DFT results

With HSE06, we obtain for an atomically thin sheet of 1T-HfSe₂ (1-layer slab) a calculated bandgap energy of 1.20 eV. Experimentally, bulk HfSe2 (P-3m1) has a band gap of 1.1 eV. Calculations on zinc blende CdSe with PBEsol+D3(BJ) yield a calculated bandgap energy of 0.54 eV. Experimentally, it has a band gap of 1.7 eV (zincblende, 300 K). Calculations on hexagonal Ti₂Fe₃Ga in P6₃/mmc with r²SCAN (remark: doubtful) yield a calculated bandgap energy of 0.00 eV. Calculations on the (101) surface of bct C in I4/mmm (8.6 Å film, hydrogen-capped) with HSE06 yield a calculated bandgap energy of 2.81 eV. In the lab, bulk C (diamond, Fd-3m) shows a band gap of 5.47 eV (300 K). With PBEsol, we obtain for the D019 Ti₃Ga (0001) surface (11.5 Å slab) a calculated bandgap energy of 0.00 eV. Calculations on an atomically thin sheet of monoclinic AuTlI₄ in P2₁/c (number of layers: 2) with HSE06@PBE yield a calculated bandgap energy of 0.90 eV. Calculations on monoclinic C₃Si₃N₈ in Pm with HSE06@PBE yield a calculated bandgap energy of 3.74 eV. Calculations on tetragonal ordered Ga₀.₂Al₀.₈As in I-4 with GW (G₀W₀@PBEsol) yield a calculated bandgap energy of 1.88 eV. With PBEsol, we obtain for the monoclinic ordered NbAs₁.₅P₀.₅ (010) surface in Cm (6.7 Å slab) a calculated bandgap energy of 0.00 eV. Calculations on Ta2NbVO10 in Pm with PBEsol yield a calculated bandgap energy of 1.61 eV. With HSEsol, we obtain for the rhombohedral ordered Mg₀.₂₅Zn₀.₇₅O (11-20) surface in R3m (4.8 Å slab) a calculated bandgap energy of 3.40 eV. When Mg0.25Zn0.75O (alloy, wurtzite, P63mc) is measured, the band gap is 3.8 eV (film, 300 K, optical absorption). With GW (G₀W₀@PBE), we obtain for rhombohedral Ca₂HfZrS₆ in R3 a calculated bandgap energy of 2.66 eV.